DFT results

Crystal, Symmetry, Case, Theory, Cell volume per atom [Å^3/atom], experiment
α-Ta2C, -, -, rev-vdW-DF2, 13.7, "volume = 13.77 Å³/atom (293 K, diffraction)"
Zr6Ga2CN, Amm2, 2/2 superlattice, SevenNet-0 (machine-learned potential), 17.6, -
TaNbWAl, P4mm, 1 + 1 superlattice, r²SCAN, 16.8, -
tausonite (SrTiO3), -, -, PET-OMat-S (machine-learned potential), 12.3, volume = 11.85 Å³/atom (diffraction)